Compound & Space group & Case & experimental value & Method & Remark & Result \\
\hline
TiWRh2 & P4/mmm & (110) surface, 3.9 Å film & - & DFT-PBE & doubtful & density of states within about 0.2 eV of the Fermi level 0.606 states/eV per atom \\
In5P2As3 & R3m & (11-20) surface, 8.5 Å film & In5P2As3 (alloy, F-43m): band gap = 0.79 eV (film, 77 K, photoluminescence) & DFT-PBEsol & - & calculated band gap 1.0 eV \\
half-Heusler MnPtSb & - & substitutional Zn impurity at the Pt site, 25% Zn & - & DFT-PBEsol & - & lattice constant a 6.181 Å; mean distance from the doped site to its 8 nearest neighbours 2.696 Å; change in volume per atom 1.990 % \\
Ge$_{2}$NiPd(100) slab & #31 & 5.4 Å film & - & PET-OMat-S (machine-learned potential) & - & surface energy 1.0 J/m² \\